{"compound": "NaLaTi2Se6", "space_group": "P4/mmm", "method": "PBEsol", "volume [Å³/atom]": 24.0}
{"compound": "Zn4CI4", "space_group": "I4/mmm", "method": "LDA", "remark": "doubtful", "N(E) within ~0.2 eV of E_F [states/eV per atom]": 0.283}
{"compound": "ordered GeS₀.₅Se₀.₅", "space_group": "No. 31", "system": "at 1.5 GPa", "method": "PBE0@PBE", "calculated minimum direct energy gap [eV]": 2.284, "experiment": "GeS0.5Se0.5 (alloy, Pnma) at ambient pressure: smallest direct gap 1.38 eV (polarised absorption and photoreflectance)"}
{"compound": "CdPbSeTe", "space_group": "No. 160", "method": "revTPSS", "remark": "doubtful: the gap is so narrow that the bands may be inverted", "reciprocal of the direction-averaged inverse hole effective mass [mₑ]": 0.446}
{"compound": "HfN₆Nb₄Ta", "space_group": "No. 6", "system": "-3.6% uniaxial strain along [010]", "method": "PBEsol", "remark": "doubtful: it relaxed to a cell whose proportions differ from the given one's by over 8%", "volume [Å³/atom]": 10.4}
{"compound": "KLaS₄Si", "space_group": "No. 11", "system": "-1% uniaxial strain along [100]", "method": "PBEsol", "E_strain [meV atom⁻¹]": 0.318, "uniaxial stress (tension positive) [GPa]": -0.357}
{"compound": "Ga₂Ge₂Te₅", "space_group": "No. 160", "method": "PET-OMAD-S (machine-learned potential)", "remark": "doubtful: it includes the strain energy of another functional's geometry", "ΔE_f [eV/atom]": -0.14}
{"compound": "Al4P2AsSb", "space_group": "Cm", "method": "PET-OMat-S (machine-learned potential)", "lowest zone-center optical phonon frequency (negative if imaginary) [cm-1]": 61.89}
{"compound": "ordered ZnSn₀.₅Ge₀.₅O₃", "space_group": "No. 146", "system": "-0.75% biaxial strain in the (10-10) plane", "method": "PBE", "remark": "doubtful", "reciprocal of the direction-averaged inverse hole effective mass [mₑ]": 2.969}
{"compound": "ordered Hg₀.₅Zn₀.₅S₀.₅Se₀.₅", "space_group": "No. 156", "system": "+1.6% biaxial strain in the (0001) plane", "method": "r2SCAN", "calculated minimum direct energy gap [eV]": 0.290}
{"compound": "ScGe2SbS5", "system": "sheet, +1.5% biaxial strain in its plane", "method": "SCAN", "reciprocal of the direction-averaged inverse hole effective mass [mₑ]": 0.701}
{"compound": "Ba₂Mn₂OSb₂", "space_group": "No. 194", "method": "PBEsol", "remark": "not the ground state", "N(E) within ~0.4 eV of E_F [states/eV per atom]": 0.418, "spin polarization near the Fermi level [%]": -24.00, "maximum site-projected spin moment [μB]": 3.495}
{"compound": "ordered Si₀.₅Ge₀.₂₅Sn₀.₂₅", "space_group": "No. 115", "system": "+0.8% uniaxial strain along [110]", "method": "PET-OMAD-S (machine-learned potential)", "E_strain [meV atom⁻¹]": 0.338, "uniaxial stress (tension positive) [GPa]": 0.564}
{"compound": "ordered MoS₁.₅Te₀.₅", "space_group": "No. 44", "method": "SevenNet-0+D3(BJ) (machine-learned potential)", "ΔE_f [eV/atom]": -0.84}
{"compound": "B4N3As", "space_group": "Pmm2", "method": "GFN1-xTB (tight binding)", "remark": "doubtful: it relaxed to a cell whose proportions differ from the given one's by over 8%", "volume [Å³/atom]": 10.3}
{"compound": "SiGe", "space_group": "P63mc", "system": "started as P63mc", "method": "PBE", "C33 [GPa]": 178.3, "C44 [GPa]": 43.94}